Young's modulus: calculated and measured

### tetragonal PbTiO3 (P4mm)
| source | value | notes |
|---|---|---|
| GGA-PBEsol | 115.2 GPa | calculated |
| GGA-PBE | 95.86 GPa | calculated |
| DFT-LDA | 148.9 GPa | calculated |
| lab | 81 GPa | 298 K |

### hcp Gd
| source | value | notes |
|---|---|---|
| PBE0 | 71.9 GPa | calculated |
| HSE06 hybrid DFT | 67.6 GPa | calculated |
| r2SCAN meta-GGA | 62.5 GPa | calculated |
| lab | 56 GPa | - |

### body-centered cubic Rb
| source | value | notes |
|---|---|---|
| GGA-PBEsol | 2.56 GPa | calculated |
| DFT-LDA | 2.62 GPa | calculated |
| r2SCAN+D3(BJ)+SOC | 2.81 GPa | calculated |
| lab | 2.35 GPa | bcc, 300 K, annealed |

### antifluorite Be2C
| source | value | notes |
|---|---|---|
| r2SCAN meta-GGA | 523.6 GPa | calculated |
| PBE0 | 538 GPa | calculated |
| DFT-LDA | 535.9 GPa | calculated |
| lab | 314 GPa | antifluorite, 273 K |

### 312 MAX phase Ti3SnC2
| source | value | notes |
|---|---|---|
| r2SCAN meta-GGA | 297 GPa | calculated |
| lab | 245 GPa | 312 MAX phase, polycrystal, 298 K, nanoindentation |

### Ti2CS (P63/mmc)
| source | value | notes |
|---|---|---|
| GGA-PBEsol | 350 GPa | calculated |
| DFT-LDA | 369 GPa | calculated |
| PBE0 | 341 GPa | calculated |
| lab | 290 GPa | 211 MAX phase |

### α-Zr (P63/mmc)
| source | value | notes |
|---|---|---|
| r2SCAN meta-GGA | 108 GPa | calculated |
| PBE0 | 142 GPa | calculated |
| GGA-PBE | 91.32 GPa | calculated |
| lab | 92 GPa | - |
| lab | 98 GPa | hcp |

### mullite-type Al5O6(BO3)
| source | value | notes |
|---|---|---|
| r2SCAN meta-GGA | 218 GPa | calculated |
| r2SCAN+rVV10 | 218 GPa | calculated |
| lab | 214 GPa | ceramic, 99% dense |

### NdPO4 (P21/c)
| source | value | notes |
|---|---|---|
| r2SCAN meta-GGA | 160 GPa | calculated |
| DFT-LDA | 171 GPa | calculated |
| PBE0 | 156 GPa | calculated |
| lab | 164 GPa | polycrystal |
| lab | 157 GPa | monazite |

### scheelite-type SrMoO4 (I41/a)
| source | value | notes |
|---|---|---|
| GGA-PBEsol | 87.31 GPa | calculated |
| r2SCAN meta-GGA | 92 GPa | calculated |
| DFT-LDA | 94.63 GPa | calculated |
| lab | 87 GPa | - |

### B27 TiSi
| source | value | notes |
|---|---|---|
| GGA-PBEsol | 257.6 GPa | calculated |
| DFT-LDA | 270 GPa | calculated |
| r2SCAN meta-GGA | 259 GPa | calculated |
| lab | 214.84 GPa | - |
| lab | 264 GPa | polycrystal, nanoindentation at 50 mN |

### MoFe2B4 (Immm)
| source | value | notes |
|---|---|---|
| r2SCAN meta-GGA | 465 GPa | calculated |
| lab | 404 GPa | nanoindentation |